Calculated properties

With HSE06+D3(BJ), we obtain for a two-dimensional structure of ZrV₂Te₆ (#12) (1 layer) an electron work function of 5.50 eV.
Calculations on BaCa₃Ag₄Se₂Te₂F₄ (#107) with r²SCAN (remark: doubtful) yield a harmonic mean of the directional hole effective masses of 0.546 mₑ.
Calculations on Ge substituting for Ta in ZnTa2O6 (P42/mnm) (1 in 8) with r2SCAN+rVV10 yield a calculated widest gap in the density of states around EF of 3.384 eV and a calculated gap between the highest occupied and lowest unoccupied levels of 0.000 eV. In experiments on undoped ZnTa2O6 (Pbcn), the band gap is 4.36 eV.
With optPBE-vdW, we obtain for the (100) surface of Au4Cu3 (I4/mmm) (4.4 Å film) (remark: doubtful) a density of states N(E) averaged over approximately EF ± 0.2 eV of 0.359 states/eV per atom.
Calculations on CuIn₆Sb₂(101̄0) surface (#189) (13.6 Å film) with r²SCAN yield a mean distance to the closest neighbouring atom of 2.866 Å, a slab thickness between the outermost nuclei of 11.64 Å and a smallest interatomic separation of 2.673 Å.
With r²SCAN, we obtain for B substituting for C (next to 3 Si and 1 W) in WSi5C6 (P2) (1 in 12) an a of 4.441 Å, a unit-cell edge length b of 4.453 Å, a unit-cell parameter c of 7.053 Å, a mean distance between the dopant and its 4 nearest neighbours of 1.986 Å and a relative change in volume per atom of 1.266 %.
Calculations on aluminum substituting for silicon (AlSi) (site 1 of 4) in HfW₂TiSi₄ (#6) (1 in 16) with LDA yield a density of states N(E) averaged over approximately EF ± 0.4 eV of 0.519 states/eV per atom.
Calculations on aluminum substituting for arsenic (AlAs) (next to 6 Cr and 3 Ti) in TiCrAs (#189) (1 in 9) with r²SCAN (remark: doubtful: it relaxed to a cell whose proportions differ from the given one's by over 8%) yield a density of states N(E) averaged over approximately EF ± 0.4 eV of 0.582 states/eV per atom, a near-EF spin polarization of 14.42 %, a total spin magnetic moment of the cell of 17.29 μ_B and a largest on-site spin moment of 2.685 μ_B.
Calculations on Rh substituting for Co in CoPdP (P4/nmm) (1 in 8) with OFR2 (remark: doubtful: it includes the strain energy of another functional's geometry) yield a substitution energy E_sub of 0.13 eV.
With SCAN+rVV10, we obtain for Mg6S5Se (C2/m) a harmonic mean of the directional hole effective masses of 0.507 mₑ.
Calculations on Sc₂ZrIn(100) surface (#119) (8.7 Å film) with r²SCAN yield a calculated VBM–CBM gap of 0.00 eV.
Calculations on ordered TiTa₀.₅Nb₁.₅ (#2) with GGA-PBEsol yield a density of states N(E) averaged over approximately EF ± 0.4 eV of 1.461 states/eV per atom.
With GGA-PBEsol, we obtain for nickel substituting for platinum (NiPt) in Y₃Pt₂AuZn₃ (#157) (1 in 6) a substitution energy E_sub of 1.62 eV.
Calculations on FeCoPd₄ (#123) with PET-OMat-S (machine-learned potential) yield a K0 of 139 GPa.
Calculations on PdAuSnSb(112̄0) surface (#156) (8.4 Å film) with r²SCAN yield an electron work function of 4.66 eV.
With HSE06, we obtain for Y₂Cu₂O₂SeS (#74) a heat of formation of -2.19 eV per atom.
With GGA-PBEsol, we obtain for phosphorus substituting for sulfur (PS) in cooperite (PtS) (under +1.5% of biaxial strain in the (001) plane, 1 in 16) a substitution energy E_sub of 0.60 eV.
Calculations on a neutral La-on-Mg antisite in MgLaPd (P-62m) (27-atom cell, from the pure elements) with r²SCAN yield a ΔEf of 0.63 eV.
Calculations on a neutral tellurium-on-titanium antisite defect (TeTi) in Ti₃Te (#223) (32-atom cell, Ti-rich) with r²SCAN yield a ΔEf of 2.12 eV.
With PBEsol+DMFT, we obtain for a neutral manganese vacancy (VMn) in ZrMnRh₂ (#123) (32-atom cell) (remark: not the ground state) a largest persistent d-electron local moment in the paramagnet of 3.943 μ_B and a max. d-shell μ_inst of 4.049 μ_B.
With GGA-PBEsol, we obtain for indium substituting for palladium (InPd) (site 2 of 3) in Pd₅AuAl₆ (#10) (1 in 20) (remark: doubtful) a substitution energy E_sub of 2.78 eV.
Calculations on YZr₃Al₈ (#156) with r²SCAN yield a density of states N(E) averaged over approximately EF ± 0.4 eV of 0.384 states/eV per atom.
Calculations on titanium substituting for scandium (TiSc) (site 3 of 5) in Sc₅InGaN₇ (#160) (20% Ti) with HSE06 (remark: doubtful) yield a total spin magnetic moment of the cell of 0.125 μ_B and a largest on-site spin moment of 0.090 μ_B.
Calculations on gallium substituting for zinc (GaZn) (site 1 of 3) in Cu₆Zn₃Sn₃S₈Se₄ (#8) (1 in 6) with r²SCAN yield a calculated gap between the highest occupied and lowest unoccupied levels of 0.000 eV.
With r²SCAN, we obtain for Ti4CoNi3 (Amm2) a heat of formation of -0.36 eV per atom.
Calculations on yttrium substituting for iridium (YIr) in D019 MoIr₃ (1 in 18) with HSE06 yield a substitution energy E_sub of 2.00 eV.
With r²SCAN, we obtain for Ca₂VO₄(010) surface (#55) (4.6 Å film) a surface energy of 1.55 J/m².
With PET-OMAD-S (machine-learned potential), we obtain for CaPd₂SiP(100) surface (#107) (4.1 Å film) a surface energy of 1.14 J/m².
With GGA-PBEsol, we obtain for La2RhAl4Ge2 (I4/mmm) a K0 of 87 GPa.
Calculations on Au₃Sn₄(100) surface (#12) (11.3 Å film) with HSE06 yield a density of states N(E) averaged over approximately EF ± 0.2 eV of 0.331 states/eV per atom.
Calculations on CuGaO2 (Pna21) with HSE06 yield a calculated widest gap in the density of states around EF of 0.964 eV and a calculated gap between the highest occupied and lowest unoccupied levels of 0.964 eV. Experiment gives CuGaO2 (Pna21) an optical gap of 1.47 eV (at an unstated temperature, by diffuse reflectance, on a powder).
With HSE06, we obtain for Ga₆NSbP₂As₂ (#6) (remark: doubtful: it includes the strain energy of another functional's geometry) a heat of formation of -0.27 eV per atom.